Simulation summary

ordered Ba0.25Ca0.75O (space group Pm-3m, #221) was studied in HSE06, where its cell volume per atom equals 16.0 Å³ per atom.
Ra2SrPo3 (space group P-3m1, #164) was studied in PBEsol, where its cell volume per atom equals 44.9 Å³ per atom.
Within PBEsol, BaMgPH (space group P3m1, #156) is found to have a cell volume per atom of 20.2 Å³ per atom.
In experiments on SrCaGe (Pnma), the volume is 30.77 Å³/atom (diffraction). SrCaGe (space group F-43m, #216) was studied in PBEsol, where its cell volume per atom equals 33.2 Å³ per atom.
Hf5Ru4Zn (space group P4/mmm) was studied in MACE-MPA-0 (machine-learned potential), where its cell volume per atom equals 17.3 Å³ per atom.
CdPbP2 (space group I-42d, #122) was studied in optB88-vdW, where its cell volume per atom equals 28.4 Å³ per atom.
Within PBEsol, Ga2S2Se (space group I41md, #109) is found to have a cell volume per atom of 24.7 Å³ per atom.
Within PBEsol, ordered ZnS0.5Te0.5 (space group R3m, #160) is found to have a cell volume per atom of 23.3 Å³ per atom.
Within r²SCAN, La2CoMnO6 (space group P21/c) is found to have a cell volume per atom of 11.7 Å³ per atom.
SnPb5SeTe2S3 (space group Pm, #6) was studied in PBEsol, where its cell volume per atom equals 29.3 Å³ per atom.
Ag2Zn8Ga (space group C2/m, #12) was studied in PBEsol, where its cell volume per atom equals 14.9 Å³ per atom.
Within vdW-DF3-opt2, AlBNSb (space group P3m1) is found to have a cell volume per atom of 14.6 Å³ per atom.
Within SG4, Nb5Mo (space group Cmmm) is found to have a cell volume per atom of 17.1 Å³ per atom.
Within r2SCAN+D3(BJ), Zr3TiS4Se4 (space group Cm, #8) is found to have a cell volume per atom of 23.5 Å³ per atom.
When ZrSi (Pnma) is measured, the volume is 17.41 Å³/atom (diffraction). FeB-type ZrSi was studied in PBEsol, where its cell volume per atom equals 17.3 Å³ per atom.
Ca3Ag6Sn4Si2 (space group C2/m) was studied in HSE06, where its cell volume per atom equals 22.9 Å³ per atom.
La2Ir2Al2Ga (space group C2/m) was studied in HSE06, where its cell volume per atom equals 20.7 Å³ per atom.
Cs2RbScF6 (space group Fm-3m) was studied in r²SCAN, where its cell volume per atom equals 20.6 Å³ per atom.
Within HSE06, La2InGaO6 (space group C2/m, #12) is found to have a cell volume per atom of 12.9 Å³ per atom.
Within PBEsol, PtAu3Pd2Cu6 (space group I4mm) is found to have a cell volume per atom of 13.6 Å³ per atom.
ordered Rb2S0.5Te0.5 (space group R-3m, #166) was studied in r²SCAN, where its cell volume per atom equals 45.4 Å³ per atom.
Within r2SCAN+D3(BJ)-ATM, In2GaP2As (space group Cm) is found to have a cell volume per atom of 24.4 Å³ per atom.
Cu2HfSSe2 (space group C2/m, #12) was studied in PET-MAD-S 1.6+D3(BJ) (machine-learned potential), where its cell volume per atom equals 19.7 Å³ per atom.
Na2TiTeO6 (space group R3, #146) was studied in MACE-MPA-0 (machine-learned potential), where its cell volume per atom equals 12.9 Å³ per atom.